DFT results

We ran r2SCAN on AlCo8Ti3 in P3m1, No. 156 (remark: doubtful) and found that its net spin moment is 0.79 μ_B/atom.
When FeMn3Ge2F12 in C2, No. 5 is calculated with PBE0, the net spin moment is 1.06 μ_B/atom.
We ran revTPSS on Co5PtMo2 in Amm2, No. 38 and found that its net spin moment is 0.38 μ_B/atom.
We ran TM on VFePdNi in P2/m (on the lattice of MnFePdNi) (remark: doubtful) and found that its net spin moment is 0.64 μ_B/atom.
We ran r2SCAN on Bi2GdO4Cl in P4/mmm, No. 123 (biaxially strained by -3% in the (001) plane) and found that its net spin moment is 0.88 μ_B/atom.
When PbFe in P6/mmm, No. 191 (120-degree spin ordering) is calculated with WC, the net spin moment is 0.00 μ_B/atom.
We ran PBEsol on PtCoIr2 in P4mm, No. 99 (parallel spin configuration) and found that its net spin moment is 0.37 μ_B/atom.
We ran PBEsol on MnCo3 in P-6m2, No. 187 (remark: doubtful) and found that its net spin moment is 0.67 μ_B/atom. In experiments on Co0.75Mn0.25 (alloy, Fm-3m), the saturation moment per atom is 0.5 μB (magnetisation).
We ran LDA on FeCo8 in I4/mmm and found that its net spin moment is 1.63 μ_B/atom.
When MnGeSe4 in C2/m (spins alternating (110) planes) is calculated with HSE06, the net spin moment is 0.00 μ_B/atom.
We ran LAK on AlAuTi2 in I4/mmm, No. 139 (at the lattice parameters of Hf2AuAl) and found that its net spin moment is 0.49 μ_B/atom.
When Cr3Sn2S8 in C2/m, No. 12 (at the lattice parameters of Sn2Cr3Se8) is calculated with HSE06, the net spin moment is 0.62 μ_B/atom.